Computed values

DFT (PBE) gives Cs3OCl (Pnma) a formation energy of -1.40 eV/atom.

TPSS predicts that Co2PtNi (Pmmm) (remark: doubtful: it includes the strain energy of another functional's geometry) has a formation energy of -0.03 eV/atom.

PBE+D3(BJ) predicts that an atomically thin sheet of Hf2TiS6 (C2/m) (1L) has a formation energy of -1.50 eV/atom.

vdW-DF-cx gives cadmium sulphide (P63/mmc) (remark: doubtful: it includes the strain energy of another functional's geometry) a formation energy of -0.57 eV/atom. As measured, CdS (hexagonal, P63mc) has a formation enthalpy of -0.839 eV/atom.

r2SCAN meta-GGA predicts that In2Ga4AsSb5 (Pm) has a formation energy of -0.22 eV/atom.

optB88-vdW gives an atomically thin sheet of ordered Hf0.5Zr0.5Se1.5Te0.5 (P21/m) (1L) (remark: doubtful: it includes the strain energy of another functional's geometry) a formation energy of -1.21 eV/atom.

DFT (PBEsol) predicts that La2Zr2O7 (Fd-3m) (remark: doubtful: it includes the strain energy of another functional's geometry) has a formation energy of -3.61 eV/atom. As measured, it has a formation enthalpy of -4102 kJ/mol (powder, 298 K, high-temperature oxide melt drop solution calorimetry).

DFT (PBE) predicts that Li3Mg2 (C2/m) has a formation energy of -0.04 eV/atom.

DFT (PBE) gives Al3GaPAs2Sb (Cm) a formation energy of -0.37 eV/atom.

DFT (PBE) predicts that an atomically thin sheet of Hf2ZrSeS5 (remark: doubtful: it includes the strain energy of another functional's geometry) has a formation energy of -1.53 eV/atom.

r2SCAN+rVV10 gives RuTeSe (Pmn21) a formation energy of -0.45 eV/atom.

DFT (PBE) predicts that ordered Ga0.8Al0.2P (Imm2) has a formation energy of -0.47 eV/atom.

DFT (PBE) predicts that YNbO4 (P21) has a formation energy of -3.11 eV/atom.

PET-OMat-S (machine-learned potential) gives PtNiGeSi (Pmn21) a formation energy of -0.44 eV/atom.

DFT (PBEsol) gives Li2Pd3Pt9Cd2 (Fmm2) a formation energy of -0.27 eV/atom.

r2SCAN meta-GGA gives ordered AsSbS1.5Te1.5 (C2/m) (remark: doubtful: it includes the strain energy of another functional's geometry) a formation energy of -0.07 eV/atom.